Simulation summary

BaCO3 (Pmmn)
functional: hybrid DFT (HSE06)
calculated minimum vertical gap between the valence and conduction bands: 6.55 eV
bandgap calculated with spin–orbit coupling (SOC): 6.47 eV

barium aluminum selenide (BaAl2Se4) (I422, tetragonal)
functional: hybrid DFT (HSE06)
calculated minimum vertical gap between the valence and conduction bands: 4.18 eV
bandgap calculated with spin–orbit coupling (SOC): 4.00 eV
calculated minimum direct band gap with spin-orbit coupling: 4.15 eV

rubidium potassium cobalt oxide (RbK2CoO4) (I-42m, tetragonal)
functional: hybrid DFT (HSE06)
calculated minimum vertical gap between the valence and conduction bands: 2.40 eV

gallium phosphide (GaP) (P42/mnm, tetragonal)
functional: hybrid DFT (HSE06)
calculated minimum vertical gap between the valence and conduction bands: 2.09 eV
bandgap calculated with spin–orbit coupling (SOC): 1.83 eV
experiment: GaP (F-43m): smallest direct gap = 2.88 eV, band gap = 2.26 eV (approximate)

C14H18O12S2Zn (P-1)
functional: hybrid DFT (HSE06)
calculated minimum vertical gap between the valence and conduction bands: 3.74 eV
bandgap calculated with spin–orbit coupling (SOC): 3.70 eV

CrP2O7 (P21/c)
functional: r2SCAN+U
calculated minimum vertical gap between the valence and conduction bands: 0.67 eV

B20 RuGe (P213, cubic)
functional: GW (G₀W₀@HSE06)
calculated minimum vertical gap between the valence and conduction bands: 0.57 eV
quasiparticle weight at the valence band maximum: 0.77
QP renormalization factor Z_CBM: 0.75
experiment: band gap = 0.15 eV (B20 cubic, ceramic, electrical resistivity)

Cd5 O1 S4 (I-4m2, tetragonal)
functional: hybrid DFT (HSE06)
calculated minimum vertical gap between the valence and conduction bands: 1.74 eV
bandgap calculated with spin–orbit coupling (SOC): 1.73 eV

Fe1 Mg7 O16 Si4 (P-1, triclinic)
functional: hybrid DFT (HSE06)
calculated minimum vertical gap between the valence and conduction bands: 4.07 eV

Pb2 Rb2 S1 Te2 (C2/m, monoclinic)
functional: hybrid DFT (HSE06)
calculated minimum vertical gap between the valence and conduction bands: 1.58 eV
bandgap calculated with spin–orbit coupling (SOC): 0.92 eV
calculated minimum direct band gap with spin-orbit coupling: 1.15 eV

Ga2(SeO4)3 (R-3)
functional: GW (G₀W₀@r2SCAN)
calculated minimum vertical gap between the valence and conduction bands: 6.13 eV
quasiparticle weight at the valence band maximum: 0.78
QP renormalization factor Z_CBM: 0.83
bandgap calculated with spin–orbit coupling (SOC): 6.10 eV
calculated minimum direct band gap with spin-orbit coupling: 6.12 eV

Nd2ThPN5 (I4/mcm)
functional: hybrid DFT (HSE06)
remark: 4f levels left out
calculated minimum vertical gap between the valence and conduction bands: 2.21 eV
bandgap calculated with spin–orbit coupling (SOC): 2.13 eV
calculated minimum direct band gap with spin-orbit coupling: 2.19 eV

LiCu3Ru2O6 (C2/m)
functional: hybrid DFT (HSE06)
calculated minimum vertical gap between the valence and conduction bands: 1.60 eV

radium lanthanum iron oxide (RaLa2Fe2O7) (I4/mmm, tetragonal)
functional: hybrid DFT (HSE06)
calculated minimum vertical gap between the valence and conduction bands: 3.79 eV
bandgap calculated with spin–orbit coupling (SOC): 3.71 eV

Cl2 Eu1 F1 (C2/c, monoclinic)
functional: DFT (r2SCAN)
calculated minimum vertical gap between the valence and conduction bands: 0.07 eV

Mo1 O14 Pr2 Te4 (P-1, triclinic)
functional: DFT (r2SCAN)
remark: 4f levels left out
calculated minimum vertical gap between the valence and conduction bands: 3.82 eV
bandgap calculated with spin–orbit coupling (SOC): 3.56 eV
calculated minimum direct band gap with spin-orbit coupling: 3.79 eV

KCrV2O7 (P2/c)
functional: hybrid DFT (HSE06)
calculated minimum vertical gap between the valence and conduction bands: 3.29 eV

C10H28ClN5O11S (C2, monoclinic)
functional: hybrid DFT (HSE06)
calculated minimum vertical gap between the valence and conduction bands: 5.53 eV
bandgap calculated with spin–orbit coupling (SOC): 5.53 eV

H1 I1 O6 Ra2 (Cm, monoclinic)
functional: hybrid DFT (HSE06)
calculated minimum vertical gap between the valence and conduction bands: 4.10 eV
bandgap calculated with spin–orbit coupling (SOC): 4.11 eV
calculated minimum direct band gap with spin-orbit coupling: 4.11 eV

lanthanum gallium tin oxide (La3Ga5SnO14) (P321, trigonal)
functional: GW (G₀W₀@r2SCAN)
calculated minimum vertical gap between the valence and conduction bands: 5.88 eV
quasiparticle weight at the valence band maximum: 0.77
QP renormalization factor Z_CBM: 0.84
bandgap calculated with spin–orbit coupling (SOC): 5.79 eV
calculated minimum direct band gap with spin-orbit coupling: 5.88 eV
experiment: band gap = 4.6 eV (UV-vis absorption edge)

samarium sulfide (Sm10S19) (P42/n, tetragonal)
functional: DFT (r2SCAN)
remark: 4f levels left out
calculated minimum vertical gap between the valence and conduction bands: 0.74 eV

RbHg2GaF8 (P-1)
functional: DFT (r2SCAN)
calculated minimum vertical gap between the valence and conduction bands: 2.78 eV
bandgap calculated with spin–orbit coupling (SOC): 2.70 eV

rubidium potassium tin chloride (RbKSnCl4) (I4mm, tetragonal)
functional: hybrid DFT (HSE06)
calculated minimum vertical gap between the valence and conduction bands: 2.02 eV
bandgap calculated with spin–orbit coupling (SOC): 1.83 eV
calculated minimum direct band gap with spin-orbit coupling: 1.83 eV

strontium yttrium tungsten oxide (Sr2YWO6) (C2/m, monoclinic)
functional: hybrid DFT (HSE06)
calculated minimum vertical gap between the valence and conduction bands: 1.31 eV

cesium potassium zirconium chloride (CsKZrCl6) (P-31c, trigonal)
functional: hybrid DFT (HSE06)
calculated minimum vertical gap between the valence and conduction bands: 5.21 eV
bandgap calculated with spin–orbit coupling (SOC): 5.15 eV

Ba1 O17 Si5 Y4 (P21/m, monoclinic)
functional: DFT (r2SCAN)
calculated minimum vertical gap between the valence and conduction bands: 5.59 eV

cesium barium rhenium oxide (CsBa2ReO6) (R-3, rhombohedral)
functional: hybrid DFT (HSE06)
calculated minimum vertical gap between the valence and conduction bands: 3.66 eV
bandgap calculated with spin–orbit coupling (SOC): 3.36 eV
calculated minimum direct band gap with spin-orbit coupling: 3.59 eV

C15H19CuN3O2 (P-1, triclinic)
functional: r2SCAN+rVV10
calculated minimum vertical gap between the valence and conduction bands: 1.31 eV

strontium calcium tungsten oxide (SrCa2WO6) (R-3, rhombohedral)
functional: hybrid DFT (HSE06)
calculated minimum vertical gap between the valence and conduction bands: 4.96 eV
bandgap calculated with spin–orbit coupling (SOC): 4.70 eV
calculated minimum direct band gap with spin-orbit coupling: 4.89 eV

nickel vanadium selenide (Ni3VSe4) (P-43m, cubic)
functional: hybrid DFT (HSE06)
calculated minimum vertical gap between the valence and conduction bands: 1.38 eV

La3GaCrS7 (P63)
functional: hybrid DFT (HSE06)
calculated minimum vertical gap between the valence and conduction bands: 1.71 eV

H1 K1 P2 S6 (C2/c, monoclinic)
functional: hybrid DFT (HSE06)
calculated minimum vertical gap between the valence and conduction bands: 3.34 eV
bandgap calculated with spin–orbit coupling (SOC): 3.24 eV